Computed values

Q: What does HSE06@PBE give for the rutile GeO₂(001) surface (5.8 Å film)?
A: The theoretical band-gap energy is 4.16 eV.
Measurements on bulk GeO2 (rutile, P42/mnm) find a band gap of 4.68 eV (10 K, optical absorption).

Task: estimate the DFT-r2SCAN result for HgCdMgO₃ [Cm, monoclinic].
Answer: Hg–neighbour distance averaged over the 4 closest atoms 2.274 angstrom

Task: estimate the DFT-r2SCAN result for ordered Hf₀.₂₅Ti₀.₇₅N [Pmmm, orthorhombic].
Answer: DOS near EF (about ±0.4 eV) 0.377 states/eV per atom

Task: estimate the DFT-PBE result for the NbN(110) surface [I4₁md, tetragonal] (7.2 Å film).
Answer: surface formation energy 2.72 J m⁻²

Task: estimate the DFT-PBEsol result for Al₅GaAs₆ [P3m1, trigonal].
Answer: lattice parameter along the a axis 4.011 angstrom and cell length c 19.79 angstrom

Q: What does DFT-PBEsol give for the PdPt₄(100) surface [C2/m, monoclinic] (8.0 Å film)?
A: The ⟨dNN⟩ is 2.665 angstrom, the film thickness (nucleus to nucleus) is 6.827 angstrom and the min. internuclear distance is 2.656 angstrom.

Q: What does PBE+D3(BJ) give for the ZnS(001) surface [P4₂/mnm, tetragonal] (3.8 Å film)?
A: The E_vac − E_VBM is 6.46 eV.
When ZnS (phase not stated) is measured, the ionisation energy is 7.5 eV.

Task: estimate the MACE-MPA-0 (machine-learned potential) result for a V_{Sb}× center in K₂SbNbO₆ [Pmm2, orthorhombic] (40-atom cell, from the pure elements).
Answer: formation enthalpy 10.27 eV

Q: What does PET-MAD-S 1.6 (machine-learned potential) give for TaZr₂C₂N [I4/mmm, tetragonal]?
A: The frequency of the lowest Γ-point optical mode (negative values denote imaginary frequencies) is 113.5 cm^-1.

Q: What does PBE+D3(BJ) give for a V_{Ga}× center in ordered In₀.₇₅Ga₀.₂₅Se [P3m1, trigonal] (32-atom cell)?
A: The average outward movement of the atoms coordinating the defect site is -0.537 angstrom and the maximum displacement of a host atom from its unrelaxed position is 1.181 angstrom.

Q: What does AM05 give for a neutral N vacancy (site 2 of 3) in W4MoN5 [P-6m2] (40-atom cell)?
A: The DOS near EF (about ±0.4 eV) is 0.441 states/eV per atom.

Q: What does DFT-PBEsol give for the (110) surface of Si2N2O [Cmc21] (18.8 Å film)?
A: The CBM depth below vacuum is 3.02 eV.

Task: estimate the optB88-vdW result for a sheet of 3R-WS2 [R3m] (2 layers) (remark: doubtful).
Answer: CBM depth below vacuum 4.06 eV

Q: What does GLLB-SC give for β-Si₃N₄ [P6₃/m, hexagonal]?
A: The theoretical Eg (direct) is 7.447 eV.
Experimentally, Si3N4 (c (cubic), Fd-3m) has a band gap of 4.8 eV.

Task: estimate the revPBE result for a Hg_{Al} center (site 1 of 2) in Al₂Ga₃InSb₆ [P3m1, trigonal] (25% Hg).
Answer: theoretical electronic gap between occupied and empty levels 0.000 eV

Q: What does DFT (LDA) give for the CoScSi(010) surface [Pnma, orthorhombic] (7.9 Å film)?
A: The surface formation energy is 2.42 J m⁻².

Q: What does PBE+D3(BJ) give for a Hᵢ× center in TaSSe [P6₃mc, hexagonal] (24-atom cell, from the pure elements)?
A: The formation enthalpy is 0.43 eV.

Task: estimate the DFT-HSE06 result for ZnBeO₂ [P3m1, trigonal].
Answer: theoretical width of the largest electronic gap close to EF 2.717 eV and theoretical electronic gap between occupied and empty levels 2.717 eV

Q: What does r²SCAN+rVV10 give for PbSe [Cmcm, orthorhombic]?
A: The theoretical width of the largest electronic gap close to EF is 1.091 eV and the theoretical electronic gap between occupied and empty levels is 1.091 eV.
Experimentally, PbSe (Fm-3m) has a band gap of 0.27 eV (approximate).

Task: estimate the DFT-r2SCAN result for AuAgNa₆O₂ [Fm3̄m, cubic].
Answer: heat of formation -0.85 eV/atom

Task: estimate the DFT-PBEsol result for W2MoSi4Ge2 [C2].
Answer: Si–neighbour distance averaged over the 10 closest atoms 2.642 angstrom and Ge–neighbour distance averaged over the 10 closest atoms 2.652 angstrom

Q: What does DFT-PBEsol give for an atomically thin sheet of ordered Mg₀.₅Zn₀.₅Br₁.₇₅Cl₀.₂₅?
A: The E_vac − E_VBM is 7.17 eV.

Q: What does DFT-PBEsol give for GeSiAs2O [Cc]?
A: The heat of formation is -0.52 eV/atom.

Q: What does DFT-r2SCAN give for a neutral Si vacancy in NbSi2 [P3212] (27-atom cell, Nb-rich)?
A: The formation enthalpy is 1.74 eV.